| crystal | symmetry | system | measured | theory | remark | result |
|---|---|---|---|---|---|---|
| Zr₄HfS₃Se₇ | #156 | - | - | rVV10 | - | volume 25 Å³/atom |
| SnNiZr₂ | #11 | - | - | BLYP | doubtful: it includes the strain energy of another functional's geometry | formation energy -0.4 eV/atom |
| TiP-type hafnium phosphide | #194 | - | - | MS-B86bl | - | volume 18 Å³/atom |
| BAl3N2As2 | P3m1 | - | - | r2SCAN | - | lowest optical phonon at the zone centre (negative if imaginary) -331.3 cm⁻¹ |
| RhLiSSe | #160 | - | - | r2SCAN | - | density 5.120 g/cm³; mean distance to the nearest neighbour 2.475 Å; lattice constant a 3.615 Å; lattice constant c 18.99 Å; mean distance from the Li site to its 7 nearest neighbours 2.809 Å |
| Al₂PtRh | #47 | - | - | PBEsol | - | formation energy -1.0 eV/atom |
| orthorhombic gadolinium scandate | - | uniaxially strained by +1% along [100] | - | TASK | - | net magnetic moment 1.4 μB/atom |
| PbTaO3 | Pm-3m | - | - | HSE06 | - | lowest optical phonon at the zone centre (negative if imaginary) 52.30 cm⁻¹ |
| Hg₄Se₃S | #38 | at a pressure of 4 GPa | - | vdW-DF-cx | - | volume 28 Å³/atom |
| Ca2C | Fm-3m | - | - | revM06 | - | volume 21 Å³/atom |
| GaScN₂ | #10 | -2.4% equibiaxial strain in (100) | - | PBEsol | without LO-TO splitting | highest zone-center phonon frequency 711 cm-1 |
| C49 HfSi2 | Cmcm | +1.5% biaxial strain in the (010) plane | - | r2SCAN | - | lowest optical phonon at the zone centre (negative if imaginary) 105.3 cm⁻¹ |
| Ba₂O | #129 | - | - | LDA | - | theoretical band gap 0.0 eV |
| HgZn2Sn2Te5 | Imm2 | - | - | PBEsol | - | volume 27 Å³/atom |
| La₂Sr | #139 | - | - | PBEsol | - | density 5.202 g/cm³; mean distance to the nearest neighbour 3.605 Å; lattice constant a 3.736 Å; lattice constant c 16.71 Å; mean distance from the Sr site to its 8 nearest neighbours 3.867 Å |
| MoPt2-type Pt₂V | - | - | volume 14.39 Å³/atom (diffraction) | HSE06 | - | volume 14 Å³/atom |
| zirconium titanate (ZrTiO₄) | #5 | +3% equibiaxial strain in (001) | - | r2SCAN | - | volume 13 Å³/atom |
| SnCo | #63 | - | - | PBEsol | - | density of states within about 0.4 eV of the Fermi level 1.098 states/eV per atom; highest zone-centre vibration of the computed cell 250.0 cm⁻¹ |
| Pt₃Co₃Ru₃V₂Ta | #2 | - | - | r2SCAN+rVV10 | - | density of states within about 0.4 eV of the Fermi level 0.695 states/eV per atom; energy of mixing from VRuCoPt and TaRuCoPt in the Pmmm structure 12.31 meV/atom |
| PtNiCl₆ | #148 | - | - | PBEsol+DMFT | - | largest lasting moment of a d shell in the paramagnet 1.839 μB; largest instantaneous moment of a d shell 1.891 μB |
| Ni₅Ta | #65 | -2.25% equibiaxial strain in (001) | - | r2SCAN+rVV10 | - | volume 11 Å³/atom |
| BiInNb₆ | #200 | - | - | r2SCAN | - | lowest optical phonon at the zone centre (negative if imaginary) 79.16 cm⁻¹ |
| SnInPd₃Se₂ | #166 | - | - | LDA | - | volume 19 Å³/atom |
| GeAs₂Te₄ | #166 | -1.2% equibiaxial strain in (0001) | - | r2SCAN+rVV10 | - | volume 27 Å³/atom |
| Al₅Ga₂N₇ | #160 | - | - | r2SCAN | - | formation energy -1.3 eV/atom |
| Zn₆STe₅ | #21 | - | - | PBEsol | doubtful | static dielectric constant 11 |
| Bi₂Sr₄Rb₃KAs₂ | #44 | - | - | PBEsol | doubtful | mean electronic relative permittivity 6.699; long-wavelength refractive index (mean over directions) 2.588 |
| Fe₂Gd | #216 | - | Fe2Gd (C15, Fd-3m): saturation moment per atom 1.12 μB | HSE06 | - | net magnetic moment 1.3 μB/atom |
| Na2TiTeO6 | R-3 | - | - | CAM-B3LYP+SOC | without LO-TO splitting | highest zone-center phonon frequency 905 cm-1 |
| Au₂HPS₄ | #1 | - | - | PBEsol | - | theoretical band gap 1.7 eV |
| Mg₄SSe₂Te | #115 | uniaxially strained by -0.8% along [110] | - | HSE06 | - | theoretical smallest direct gap 3.000 eV |
| MgCaLi₂Br₄Cl₂ | #1 | - | - | PBEsol | - | lowest optical phonon at the zone centre (negative if imaginary) 54.15 cm⁻¹; mean electronic relative permittivity 3.337; long-wavelength refractive index (mean over directions) 1.827 |